With rVV10, we obtain for Cr<sub>2</sub>S<sub>3</sub>Se (space group P3m1) a volume of 17 A^3/atom. In experiments on unstrained GaP (F-43m), the volume is 20.24 Å³/atom (diffraction). Calculations on 2H-GaP (+1.5% equibiaxial strain in (10-10)) with r2SCAN yield a volume of 21 A^3/atom. With r2SCAN+rVV10, we obtain for intermetallic Sr<sub>3</sub>Al (space group P4/mmm) a volume of 43 A^3/atom. Calculations on P<sub>2</sub>SSe<sub>2</sub> (space group R-3m) with r2SCAN+D3(BJ) yield a volume of 20 A^3/atom. Calculations on intermetallic Ti<sub>3</sub>RuRh<sub>2</sub> (space group P4/mmm) with r2SCAN+rVV10 yield a volume of 14 A^3/atom. With PBEsol, we obtain for intermetallic Ca<sub>2</sub>Cu<sub>2</sub>In (space group Immm) a volume of 22 A^3/atom. In experiments on ZnCN2 (I-42d), the volume is 13.16 Å³/atom (293 K, diffraction). With r2SCAN, we obtain for ZnCN<sub>2</sub> (space group C2/m) a volume of 11 A^3/atom. Calculations on Mg<sub>4</sub>MnSe<sub>2</sub>Te<sub>3</sub> (space group Imm2) with MACE-MPA-0 (machine-learned potential) (remark: not the ground state) yield a volume of 31 A^3/atom.